HSE06 run on CrBr3 (R-3), neutral Cr vacancy, 32-atom cell finished: calculated widest gap near the Fermi level = 2.130 eV, calculated gap between filled and empty levels = 0.598 eV, net spin moment of the cell = 18 μB, largest spin moment on one atom = 3.072 μB; vs expt.: undoped CrBr3 (R-3): optical gap 1.68 eV (4.2 K, optical absorption)
PBE0 run on ordered W₀.₅Mo₀.₅S₂ (No. 187), under -3% of biaxial strain in the (0001) plane finished: calculated widest gap near the Fermi level = 2.250 eV, calculated gap between filled and empty levels = 2.250 eV; vs expt.: unstrained W0.5Mo0.5S2 (alloy, P63/mmc): band gap 1.4 eV (photoluminescence at ambient conditions)
r2SCAN run on Au₂O₃ (No. 43) finished: calculated widest gap near the Fermi level = 1.223 eV, calculated gap between filled and empty levels = 1.223 eV
LAK run on HfZrSi₂O₈ (No. 119) finished: calculated widest gap near the Fermi level = 5.519 eV, calculated gap between filled and empty levels = 5.519 eV
PBE0 run on 2H-MoS₂ (No. 194), under +1% of biaxial strain in the (0001) plane finished: calculated widest gap near the Fermi level = 1.933 eV, calculated gap between filled and empty levels = 1.933 eV
PBEsol+D3(BJ) run on Bi3SbTe6, neutral Te vacancy (site 5 of 6) in a sheet, 20-atom cell finished: calculated widest gap near the Fermi level = 0.388 eV, calculated gap between filled and empty levels = 0.388 eV
HSE06 run on 4H-ZnS (P63mc), Cd substituting for Zn (site 1 of 2), 1 in 16 finished: calculated widest gap near the Fermi level = 3.162 eV, calculated gap between filled and empty levels = 3.162 eV; vs expt.: undoped ZnS (4H, P63mc): band gap 3.85 eV
PBE+D3(BJ) run on HfSnS2Se2 (P2/m), neutral Se interstitial, 24-atom cell finished: calculated widest gap near the Fermi level = 0.432 eV, calculated gap between filled and empty levels = 0.432 eV
PBEsol run on Sc₂InGaO₆ (No. 146), germanium dopant on an indium site, 1 in 4 finished: calculated widest gap near the Fermi level = 2.314 eV, calculated gap between filled and empty levels = 0.000 eV
HSE06+D3(BJ) run on ordered Sn₀.₂Si₀.₈C (No. 82), neutral vacant silicon site, 30-atom cell (remark: doubtful) finished: calculated widest gap near the Fermi level = 1.152 eV
revPBE run on Ga₃PAs₂ (No. 44), tin dopant on a phosphorus site, 1 in 5 finished: calculated widest gap near the Fermi level = 0.605 eV, calculated gap between filled and empty levels = 0.000 eV
HSE06@PBE run on ordered InSe₀.₅S₀.₅ (No. 187), neutral interstitial sulfur, 32-atom cell finished: calculated widest gap near the Fermi level = 1.249 eV, calculated gap between filled and empty levels = 1.249 eV
optB88-vdW run on SnGeHf₂O₆, zirconium dopant on a hafnium site in a sheet, 1 in 6 finished: calculated widest gap near the Fermi level = 3.240 eV, calculated gap between filled and empty levels = 3.240 eV
PBEsol run on MgZnGe₂O₆ (No. 146) finished: calculated widest gap near the Fermi level = 2.683 eV, calculated gap between filled and empty levels = 2.683 eV
HSE06@PBE run on Cs₂HgS₂ (No. 14), silver dopant on a mercury site, 1 in 6 finished: calculated widest gap near the Fermi level = 2.440 eV, calculated gap between filled and empty levels = 0.779 eV, net spin moment of the cell = 1 μB, largest spin moment on one atom = 0.177 μB
HSEsol run on M'-type YTaO₄, hafnium dopant on an yttrium site, 25% Hf (remark: doubtful: a missing or small moment may come from starting with too little spin, or none) finished: calculated widest gap near the Fermi level = 4.759 eV, calculated gap between filled and empty levels = 0.000 eV, net spin moment of the cell = 0.000 μB, largest spin moment on one atom = 0.001 μB; vs expt.: YTaO4 (P2/c): optical gap 5.1 eV (at an unstated temperature, from absorption and luminescence, on a powder)
r2SCAN+rVV10 run on demicheleite-(Br) (BiSBr) (No. 62), selenium dopant on a sulfur site, 1 in 8 finished: calculated widest gap near the Fermi level = 2.155 eV, calculated gap between filled and empty levels = 2.155 eV; vs expt.: undoped BiSBr (Pnma): optical gap 1.96 eV (optical absorption)
r2SCAN+rVV10 run on Ta₃VO₁₀ (No. 38) finished: calculated widest gap near the Fermi level = 2.347 eV, calculated gap between filled and empty levels = 2.347 eV
PBE run on Cu₂O (No. 224) finished: calculated widest gap near the Fermi level = 0.510 eV, calculated gap between filled and empty levels = 0.510 eV; vs expt.: band gap 2.17 eV (cuprite)
LDA run on tetragonal BiOI, titanium dopant on a bismuth site, 1 in 8 (remark: doubtful: the moment doesn't fit the electron count, so bands are partly filled on this k-mesh) finished: calculated widest gap near the Fermi level = 1.516 eV, calculated gap between filled and empty levels = 0.000 eV; vs expt.: undoped BiOI (matlockite, P4/nmm): band gap 1.7 eV (approximate value)
PBEsol run on GeSiO4 (P21/c) finished: calculated widest gap near the Fermi level = 2.980 eV, calculated gap between filled and empty levels = 2.980 eV
HSE06+D3(BJ)-ATM run on ZrSnHf2Si4O16 (Immm), neutral Hf-on-Si antisite (site 2 of 2), 24-atom cell finished: calculated widest gap near the Fermi level = 4.216 eV, calculated gap between filled and empty levels = 4.216 eV
revTPSS run on CaAs₂O₆ (No. 162), silicon dopant on an arsenic site, 1 in 6 finished: calculated widest gap near the Fermi level = 3.946 eV, calculated gap between filled and empty levels = 0.000 eV
r2SCAN run on CdZnIn4O8 (F-43m) finished: calculated widest gap near the Fermi level = 1.684 eV, calculated gap between filled and empty levels = 1.684 eV